Computed values

With HSEsol+SOC, we obtain for a thin film exposing the (11-20) face of ordered Ba0.5Sr0.5CuSi (about 8 Å thick, with Ca for the outermost Ba) (remark: doubtful: the gap is so narrow that the bands may be crossed or inverted) a calculated Eg (direct) of 0.084 eV.
In experiments on bulk Cd2P3I (Cc), the band gap is 1.83 eV. Calculations on the (010) surface of Cd2P3I (space group C2/c) (13.9 Å film) with r2SCAN yield a calculated Eg (direct) of 0.455 eV.